Computed values

Be2Cd2ZnHgS6 [Cm, No. 8] by hybrid DFT (HSE06) -> mass density 4.694 g/cm^3, average nearest-neighbor distance 2.282 Å, unit cell dimension a 20.42 Å, length of lattice vector b 3.844 Å, cell length c 6.685 Å, ∠(a, c) of the conventional cell 109.0 degrees
Cs2AgRhCl6 [Fm-3m, No. 225] by DFT (r2SCAN) -> mass density 4.343 g/cm^3, average nearest-neighbor distance 2.659 Å, unit cell dimension a 10.18 Å, average distance from the Ag site to its 6 nearest neighbors 2.705 Å
TaSi3CGe3 [Pmm2, No. 25] by DFT (r2SCAN) -> mass density 5.430 g/cm^3, average nearest-neighbor distance 2.176 Å, unit cell dimension a 3.810 Å, length of lattice vector b 7.420 Å, cell length c 5.355 Å, average distance from the Ta site to its 2 nearest neighbors 2.109 Å
Hf2Nb2Al3 [P6/mmm] by DFT (r2SCAN) -> mass density 8.285 g/cm^3, average nearest-neighbor distance 2.702 Å, unit cell dimension a 5.259 Å, cell length c 5.220 Å, average distance from the Nb site to its 15 nearest neighbors 3.128 Å
Ga2Se2Te [R-3m, No. 166] by r²SCAN+rVV10 -> mass density 5.981 g/cm^3, average nearest-neighbor distance 2.589 Å, unit cell dimension a 3.777 Å, cell length c 28.66 Å, average distance from the Ga site to its 6 nearest neighbors 2.730 Å
Heusler TiFe2Sn [Fm-3m, No. 225] by DFT (r2SCAN) -> mass density 8.601 g/cm^3, average nearest-neighbor distance 2.594 Å, unit cell dimension a 5.990 Å, average distance from the Sn site to its 8 nearest neighbors 2.594 Å [lab value: a = 6.074 Å (diffraction)]
WCrSi2C4 [P3m1] by DFT (r2SCAN) -> mass density 6.266 g/cm^3, average nearest-neighbor distance 1.926 Å, unit cell dimension a 3.111 Å, cell length c 10.75 Å, average distance from the Cr site to its 4 nearest neighbors 1.961 Å
Zn7S5Te2 [R3m, No. 160] by DFT (r2SCAN) -> mass density 4.708 g/cm^3, average nearest-neighbor distance 2.369 Å, unit cell dimension a 3.961 Å, cell length c 67.99 Å, average distance from the Zn site to its 4 nearest neighbors 2.431 Å
BaBSe3 [P1, No. 1] by DFT (PBEsol) -> mass density 4.587 g/cm^3, average nearest-neighbor distance 2.236 Å, unit cell dimension a 4.507 Å, length of lattice vector b 6.925 Å, cell length c 9.712 Å, average distance from the Se site to its first coordination shell 2.011 Å
sodium dititanate [C2/m, No. 12] by DFT (r2SCAN) -> mass density 3.034 g/cm^3, average nearest-neighbor distance 1.913 Å, unit cell dimension a 11.72 Å, length of lattice vector b 3.654 Å, cell length c 5.736 Å, ∠(a, c) of the conventional cell 99.07 degrees [lab value: Na2Ti2O5 (orthorhombic): density = 3.42 g/cm³]
MgCd2SeSTe [Cm, No. 8] by DFT (PBEsol) -> mass density 4.787 g/cm^3, average nearest-neighbor distance 2.551 Å, average distance between S and its 4 nearest neighbours 2.522 Å, average distance between Se and its 4 nearest neighbours 2.624 Å
Zr3N [P6322, No. 182] by DFT (r2SCAN) -> mass density 6.522 g/cm^3, average nearest-neighbor distance 2.267 Å, unit cell dimension a 5.665 Å, cell length c 5.271 Å, average distance between Zr and its 2 nearest neighbours 2.267 Å
ZnSbAs2 [Cm, No. 8] by DFT (PBEsol) -> mass density 6.450 g/cm^3, average nearest-neighbor distance 2.543 Å, unit cell dimension a 7.286 Å, length of lattice vector b 3.779 Å, cell length c 7.197 Å, ∠(a, c) of the conventional cell 118.9 degrees
YAlSi [P-62m, No. 189] by DFT (r2SCAN) -> mass density 4.091 g/cm^3, average nearest-neighbor distance 2.693 Å, unit cell dimension a 7.012 Å, cell length c 4.117 Å, average distance from the Y site to its 11 nearest neighbors 3.075 Å
Sr2ZrPbO6 [Pm, No. 6] by DFT (r2SCAN) -> mass density 4.967 g/cm^3, average nearest-neighbor distance 2.105 Å, unit cell dimension a 6.158 Å, length of lattice vector b 3.950 Å, cell length c 8.329 Å, ∠(a, c) of the conventional cell 109.9 degrees
Zn3SSeTe [Cm, No. 8] by DFT (r2SCAN) -> mass density 5.140 g/cm^3, average nearest-neighbor distance 2.411 Å, unit cell dimension a 13.42 Å, length of lattice vector b 4.054 Å, cell length c 5.701 Å, ∠(a, c) of the conventional cell 115.1 degrees
TiMoP [Pmmn, No. 59] by DFT (PBEsol) -> mass density 6.726 g/cm^3, average nearest-neighbor distance 2.470 Å, unit cell dimension a 3.283 Å, length of lattice vector b 3.938 Å, cell length c 6.674 Å, average distance from the Mo site to its 8 nearest neighbors 2.585 Å
LaBiCu2O2Te2 [P4mm] by hybrid DFT (HSE06) -> mass density 7.893 g/cm^3, average nearest-neighbor distance 2.509 Å, unit cell dimension a 4.108 Å, cell length c 9.501 Å, average distance from the Bi site to its 4 nearest neighbors 2.348 Å
BeZn2Te3 [P3m1, No. 156] by DFT (r2SCAN) -> mass density 5.436 g/cm^3, average nearest-neighbor distance 2.547 Å, unit cell dimension a 4.219 Å, cell length c 10.35 Å, average distance from the Te site to its 4 nearest neighbors 2.587 Å
LaPtCu4 [F-43m, No. 216] by DFT (r2SCAN) -> mass density 10.64 g/cm^3, average nearest-neighbor distance 2.655 Å, unit cell dimension a 7.161 Å, average distance from the Pt site to its 16 nearest neighbors 2.999 Å
La4Ga3Si5 [Cm, No. 8] by DFT (r2SCAN) -> mass density 5.591 g/cm^3, average nearest-neighbor distance 2.649 Å, unit cell dimension a 9.040 Å, length of lattice vector b 8.308 Å, cell length c 8.464 Å, ∠(a, c) of the conventional cell 122.2 degrees
CaAg2In [Fm-3m, No. 225] by DFT (r2SCAN) -> mass density 7.166 g/cm^3, average nearest-neighbor distance 3.033 Å, unit cell dimension a 7.004 Å, average distance from the In site to its 6 nearest neighbors 3.033 Å
IrSe2 [P42/mnm] by DFT (r2SCAN) -> mass density 9.342 g/cm^3, average nearest-neighbor distance 2.459 Å, unit cell dimension a 5.652 Å, cell length c 3.897 Å, average distance from the Se site to its 3 nearest neighbors 2.474 Å
Ge2O [P-3m1] by DFT (r2SCAN) -> mass density 5.977 g/cm^3, average nearest-neighbor distance 2.285 Å, unit cell dimension a 2.872 Å, cell length c 6.273 Å, average distance from the Ge site to its 3 nearest neighbors 2.285 Å